Computed values

1. Co$_2$NbSi$_2$Ti [P2$_1$/m]: PET-OMat-S (machine-learned potential) bulk modulus B 190 GPa
2. Zn4S2SeTe [R3m]: PET-OMAD-S (machine-learned potential) bulk modulus B 63 GPa
3. CdCo$_2$O$_3$ [P3m1]: PET-OMat-S (machine-learned potential) (remark: not the ground state) bulk modulus B 112 GPa
4. Ga$_3$InO$_6$ [R3]: GFN1-xTB (tight binding) bulk modulus B 122 GPa
5. spinel ZnGa2O4 [Fd-3m]: DFT (PBE) bulk modulus B 168 GPa; vs lab value: bulk modulus = 233 GPa (spinel)
6. CoFe$_2$Ni$_4$Pd [Pmmm]: SevenNet-0 (machine-learned potential) bulk modulus B 162 GPa
7. Pd [Fm-3m]: WC bulk modulus B 204 GPa; vs lab value: bulk modulus = 176 GPa (cast)
8. CdCs$_2$F$_6$Mo [Fm$\bar{3}$m]: MACE-MPA-0 (machine-learned potential) bulk modulus B 17 GPa
9. Al$_3$CuIr [P3m1]: PET-OMat-S (machine-learned potential) bulk modulus B 132 GPa
10. zincblende cadmium(II) sulfide [F$\bar{4}$3m]: DFT (PBEsol) bulk modulus B 62 GPa; vs lab value: CdS (P63mc): bulk modulus = 62 GPa
11. As$_3$GaIn$_2$ [I$\bar{4}$m2]: PET-MAD-S 1.6 (machine-learned potential) bulk modulus B 57 GPa
12. GeMoSi [I4mm]: MACE-MPA-0 (machine-learned potential) bulk modulus B 189 GPa
13. Ti3Ir3GeSi2 [P-6]: SevenNet-0 (machine-learned potential) bulk modulus B 199 GPa
14. L12 Ag$_3$Mg [Pm$\bar{3}$m]: DFT (PBEsol) bulk modulus B 97 GPa
15. Nb$_3$W [P2/m]: DFT (LDA) bulk modulus B 227 GPa
16. Cd2BiAsS6 [P-31c]: PET-MAD-S 1.6 (machine-learned potential) bulk modulus B 45 GPa